{"compound": "CrSBr", "space_group": "Pmmn", "system": "spins alternating (010) planes", "method": "rev-vdW-DF2", "calculated density [g/cm^3]": 4.138, "mean nearest-neighbor separation [Å]": 2.418, "observed": "CrSBr (Pmmn): density 4.148 g/cm³ (single crystal, 100 K, X-ray density, single-crystal X-ray diffraction)"}
{"compound": "GdYTe2", "space_group": "P-6m2, #187", "system": "(11-20) plane strained biaxially by +2.4%", "method": "DFT (PBEsol)", "atomic volume [A^3/atom]": 29.6}
{"compound": "cubic aluminum monophosphide", "system": "+3.6% [110] uniaxial strain", "method": "PET-OMat-S+D3(BJ) (machine-learned potential)", "total energy per atom referenced to zero strain [meV/atom]": 9.419, "σ (uniaxial, tension positive) [GPa]": 4.176}
{"compound": "MgZnGa4O8", "space_group": "F-43m, #216", "method": "MACE-MPA-0+D3(BJ) (machine-learned potential)", "atomic volume [A^3/atom]": 10.6}
{"compound": "BaSr3Si4N8", "space_group": "Cm, #8", "method": "HSE06@PBE", "calculated direct band gap [eV]": 4.126}
{"compound": "BaTaO3", "space_group": "Pm-3m", "method": "DFT (PBEsol)", "lowest zone-center optical phonon frequency (negative if imaginary) [cm-1]": 122.7}
{"compound": "cubic lead(II) titanate", "space_group": "Pm-3m, #221", "method": "DFT (PBEsol)", "K_0 [GPa]": 191, "observed": "PbTiO3 (tetragonal perovskite, P4mm): bulk modulus 82.4 GPa (Birch-Murnaghan fit, K0' assumed 4.0, X-ray diffraction compression)"}
{"compound": "KMgAs", "space_group": "P4/nmm, #129", "method": "DFT (PBE)", "atomic volume [A^3/atom]": 27.4}
{"compound": "B2 caesium fluoride", "method": "HSE06@PBE", "calculated direct band gap [eV]": 8.228}
{"compound": "SnGe4Pb", "space_group": "P21", "method": "r2SCAN meta-GGA", "calculated density [g/cm^3]": 6.199, "mean nearest-neighbor separation [Å]": 2.538, "lattice parameter a [Å]": 7.376, "lattice parameter b [Å]": 7.005, "lattice constant c [Å]": 7.377, "β (conventional cell) [deg]": 120.0}
{"compound": "WNiAl2", "space_group": "Fm-3m, #225", "method": "MACE-MPA-0 (machine-learned potential)", "remark": "without LO-TO splitting", "highest optical phonon frequency at Γ [cm-1]": 322}
{"compound": "HfSnO4", "space_group": "R-3m", "method": "HSE06 hybrid DFT", "calculated bandgap [eV]": 3.79}
{"compound": "Ir11Ni", "space_group": "P-6m2, #187", "system": "+2.4% [1-100] uniaxial strain", "method": "r2SCAN+SOC", "DOS within ~0.4 eV of E_F [states/eV per atom]": 1.273}
{"compound": "y-YPS", "system": "-1% [100] uniaxial strain", "method": "PET-OMat-S (machine-learned potential)", "atomic volume [A^3/atom]": 13.2, "observed": "unstrained Y2Si2O7 (P21/m): volume 12.79 Å³/atom (diffraction)"}
{"compound": "ordered Ga0.5Al1.5O3", "space_group": "R-3, #148", "system": "-1% [11-20] uniaxial strain", "method": "DFT (PBE)", "mean strain normal to the load axis [%]": 0.260}
{"compound": "HfZrSe3Te", "space_group": "P3m1, #156", "system": "+1% equibiaxial strain in (0001), other strain components zero", "method": "r2SCAN+D3(BJ)", "calculated bandgap [eV]": 0.00}
{"compound": "GaSbSe2Te", "system": "sheet, +1.5% in-plane biaxial strain", "method": "DFT-LDA", "remark": "without LO-TO splitting", "highest optical phonon frequency at Γ [cm-1]": 214}
{"compound": "barium monosulfide", "space_group": "Fm-3m, #225", "system": "using the PbS cell parameters", "method": "DFT (PBEsol)", "K_0 [GPa]": 106, "observed": "unstrained BaS (6-coordinated): bulk modulus 55.1 GPa"}
{"compound": "Cd3GeS4", "space_group": "R3m", "method": "DFT (PBE)", "remark": "doubtful: it includes the strain energy of another functional's geometry", "formation energy per atom [eV/atom]": -0.43}
{"compound": "VNb2TaO8", "space_group": "Cmm2", "system": "-0.5% biaxial strain in the (001) plane", "method": "PET-OMat-S (machine-learned potential)", "atomic volume [A^3/atom]": 12.1}
{"compound": "Ti2HfCN2", "space_group": "P3m1, #156", "system": "+2.4% equibiaxial strain in (0001), other strain components zero", "method": "RPBE", "DOS within ~0.2 eV of E_F [states/eV per atom]": 0.383, "total energy per atom referenced to zero strain [meV/atom]": 21.30, "average in-plane stress (σ_xx + σ_yy)/2 (tensile > 0) [GPa]": 12.73}
{"compound": "SnGe7", "space_group": "P-43m", "system": "on the lattice of SnSi7", "method": "MACE-MPA-0 (machine-learned potential)", "speed of sound (longitudinal, polycrystalline) [km s⁻¹]": 5.202, "polycrystalline transverse sound velocity [km s⁻¹]": 2.500, "Debye characteristic temperature from elastic data [K]": 297.6}
{"compound": "ordered Li0.75Na0.25", "space_group": "Fm-3m, #225", "method": "MACE-MPA-0 (machine-learned potential)", "atomic volume [A^3/atom]": 24.1}
{"compound": "marcasite FeTe2", "space_group": "Pnnm", "method": "DFT (PBEsol)", "DOS within ~0.2 eV of E_F [states/eV per atom]": 0.126, "VRH shear modulus G [GPa]": 81.74, "polycrystalline Young's modulus (Hill) [GPa]": 196.9, "Hill-averaged Poisson ratio": 0.204, "speed of sound (longitudinal, polycrystalline) [km s⁻¹]": 5.102, "polycrystalline transverse sound velocity [km s⁻¹]": 3.110}